DFT results

formula	space group	system	method	result	experiment
ZrGeSiN4	#74	(001) plane strained biaxially by +1%, remaining dimensions unchanged	r2SCAN	harmonic average of the effective mass of holes over crystal directions 0.758 m₀; strain energy per atom 3.514 meV/atom; mean in-plane stress σ_∥ (positive = tensile) 5.540 GPa	-
LuSeO3F	#2	ε_biax = -1% in the (001) plane	PBEsol	calculated E_g (direct) 4.120 eV	-
PtCo2CuRuAl5	Cm	-3% uniaxial strain along [010]	SevenNet-l3i5 (machine-learned potential)	strain energy per atom 5.725 meV/atom; stress along the uniaxial loading direction (positive for tension) -4.190 GPa	-
intermetallic NiCuAl2	#67	-	PET-OMat-S (machine-learned potential)	isotropic shear modulus μ (Hill approximation) 34.43 GPa; E_Hill 95.10 GPa; ν_VRH 0.381; aggregate compressional wave velocity V_P 5.588 km s⁻¹; polycrystalline transverse sound velocity 2.450 km s⁻¹; θ_D^el 352.5 K	-
gold aluminum sulfide (AuAlS2)	#160	-	LDA	formation enthalpy -0.66 eV/atom	-
Ti2V2CN3	#65	under uniaxial strain of +3.6% in the [001] direction	PBEsol	density of states N(E) averaged over approximately E_F ± 0.2 eV 0.504 states/eV per atom; strain energy per atom 15.76 meV/atom; stress along the uniaxial loading direction (positive for tension) 15.62 GPa	-
Co5NiTe8	F-43m	-	LDA	calculated E_gap 0.00 eV	-
niobium palladium silicide (Nb3Pd4Si4)	#71	-	PET-OMat-S (machine-learned potential)	isotropic shear modulus μ (Hill approximation) 63.97 GPa; E_Hill 171.0 GPa; ν_VRH 0.337; aggregate compressional wave velocity V_P 5.721 km s⁻¹; polycrystalline transverse sound velocity 2.838 km s⁻¹; θ_D^el 380.1 K	-
ordered In0.4Al0.6As0.6Sb0.4	#44	-	PBE0	calculated E_gap 1.69 eV	-
Ag2HgSiSe4	Pmn21	-	PET-OMAD-S (machine-learned potential)	lowest optical phonon frequency at Γ (imaginary shown as negative) 16.49 cm-1	-
intermetallic Pd6AuPt	#123	-	HISS+SOC	mean atomic volume 15.2 Å3/atom	-
intermetallic CrRhNi2	#22	ε_biax = -2.4% in the (001) plane	PBEsol+DMFT	largest persistent d-electron local moment in the paramagnet 1.488 μ_B; maximum short-time (τ = 0) d-shell moment 2.559 μ_B; m*/m_band 2.259	-
manganese chromium fluoride (MnCrF6)	#148	-	HSE06	net magnetic moment μ 0.88 μB per atom	-
manganese cobalt silicide (Mn2CoSi3)	#65	-	OFR2	net magnetic moment μ 0.00 μB per atom	-
SiO2 (silicon dioxide)	#19	ε_biax = +2% in the (010) plane	r2SCAN	mean atomic volume 15.0 Å3/atom	unstrained SiO2 (P3221): volume 12.55 Å³/atom (diffraction)
monoclinic zirconium oxide	#14	[100]–[010] shear strain: +2.25%	r2SCAN	calculated E_g (direct) 4.178 eV	unstrained ZrO2 (monoclinic, P21/c): smallest direct gap 5.3 eV (electron energy loss spectroscopy)